DFT results

hafnium zirconium nitride (Hf4ZrN5) (R-3m, rhombohedral), +1% strain applied along the [11-20] axis; DFT (PBEsol); average volume per atom 11.5 Å³ per atom
MgGa2SiO6 (P-6m2, hexagonal), at a pressure of 3 GPa; DFT (PBE); average volume per atom 10.2 Å³ per atom
gallium aluminum nitride (Ga2AlN3) (Cm, monoclinic), +3% strain applied along the [100] axis; DFT (PBE); average volume per atom 11.7 Å³ per atom
Al3PAs2 (Imm2, orthorhombic), -1% strain applied along the [010] axis; DFT-LDA; average volume per atom 21.4 Å³ per atom
Fe-Pt-Ni compound FePtNi2 (Pmmm, orthorhombic), under biaxial strain of +2.4% in the (001) plane; PET-OMat-S (machine-learned potential); average volume per atom 12.8 Å³ per atom
ZrTi3N4 (Cmmm), +3% uniaxial strain along [100]; DFT (PBE); average volume per atom 10.5 Å³ per atom
millerite (NiS); CHGNet 0.3.0 (machine-learned potential); average volume per atom 13.8 Å³ per atom [measured: volume 13.96 Å³/atom (diffraction)]
C2Si5 (R3m, rhombohedral); DFT (PBEsol); average volume per atom 14.6 Å³ per atom
GaBP2 (R3m, rhombohedral), under biaxial strain of -2% in the (0001) plane; PBE+D4; average volume per atom 15.1 Å³ per atom
AlB3N4 (Imm2, orthorhombic), at a pressure of 1 GPa; PET-OMAD-S+D3(BJ) (machine-learned potential); average volume per atom 9.8 Å³ per atom
cesium barium zirconium sulfide (Cs2BaZrS4) (P-3m1, trigonal); CHGNet 0.3.0 (machine-learned potential); average volume per atom 31.3 Å³ per atom
K2CdZnSb2 (P-6m2); DFT (PBEsol); average volume per atom 32.3 Å³ per atom
Hg2SeTe (R3m, rhombohedral); PET-OMat-S+D3(BJ) (machine-learned potential); average volume per atom 32.3 Å³ per atom
calcium strontium titanium oxide (Ca2SrTi3O9) (Amm2, orthorhombic); SevenNet-0 (machine-learned potential); average volume per atom 12.0 Å³ per atom
lanthanum yttrium gallium oxide (LaYGa2O6) (Fm-3m, cubic); DFT (PBEsol); average volume per atom 11.2 Å³ per atom
scandium lead tantalum oxide (ScPb2TaO6) (Pmm2, orthorhombic), -3% strain applied along the [100] axis; SevenNet-0 (machine-learned potential); average volume per atom 14.6 Å³ per atom